First-principles data

At the rev-vdW-DF2 level, Pt3S2Se4 (C2/m, #12) (-1.6% uniaxial strain along [010]) shows a volume per atom of 20.1 A^3/atom. According to rigid-ion Morse (force field), Mg2ZrSnO6 (I4/m, #87) has a volume per atom of 12.4 A^3/atom. At the DFT-LDA level, Ru3PtRh2 (P3m1, #156) (-1% biaxial strain in the (0001) plane) shows a volume per atom of 13.3 A^3/atom. According to GFN1-xTB (tight binding), boron nitride (BN) (P-6m2, #187) has a volume per atom of 9.3 A^3/atom. As measured, BN (F-43m) has a volume of 5.91 Å³/atom (diffraction). According to rigid-ion Morse (force field), Sn2GeSiO8 (Pmmm) (+0.8% uniaxial strain along [100]) has a volume per atom of 10.5 A^3/atom. According to CHGNet 0.3.0 (machine-learned potential), W (Im-3m) has a volume per atom of 16.2 A^3/atom. Experimentally, it has a volume of 15.85 Å³/atom (diffraction). At the GGA-PBEsol level, Hg4SeTe3 (R3m, #160) (-4.5% biaxial strain in the (0001) plane) shows a volume per atom of 31.5 A^3/atom. At the GGA-PBE level, Mg3Al2N4 (C2/c, #15) (+1% biaxial strain in the (100) plane) shows a volume per atom of 11.1 A^3/atom.